hybrid DFT (HSE06) gives Cu2S (P43212) a computed band gap of 1.74 eV. Experiment gives Cu2S (chalcocite, P21/c) a band gap of 1.2 eV (direct). hybrid DFT (HSE06) predicts that Al15Ti8NbO40 (Pm) has a computed band gap of 1.47 eV. DD-r2SCANH gives Ca₄H₅(NH)(NH₂) (C2/m) a computed band gap of 4.49 eV. DFT-PBEsol gives LaCdTiNbO₇ (Imma) a computed band gap of 2.91 eV. r2SCAN+rVV10 predicts that Li₄CaLaSbTe₂Se (P3m1) has a computed band gap of 1.14 eV. hybrid DFT (HSE06) gives Y₃GaO₆ (Cmc2₁) a computed band gap of 5.45 eV. As measured, it has a band gap of 5.49 eV (powder, UV-visible absorption). hybrid DFT (HSE06) predicts that KNaGa₂O₄ (Pc) has a computed band gap of 4.62 eV. HSEsol gives Sn₃O₄ (P4₂/mbc) a computed band gap of 2.37 eV. Measurements on Sn3O4 (phase not stated) find an optical gap of 2.62 eV (hydrothermally grown microspheres). hybrid DFT (HSE06) gives NaLiMgSiTe4 (Pc) a computed band gap of 2.15 eV. an optimally tuned hybrid with spin-orbit coupling gives BeAlAsTe (Pca2₁) a computed band gap of 2.61 eV. hybrid DFT (HSE06) gives Zn₃Al₆SiP₄Se₈ (I4̄) a computed band gap of 2.41 eV. hybrid DFT (HSE06) gives Cs₃SiB₁₁H₂ (C2/m) a computed band gap of 0.82 eV.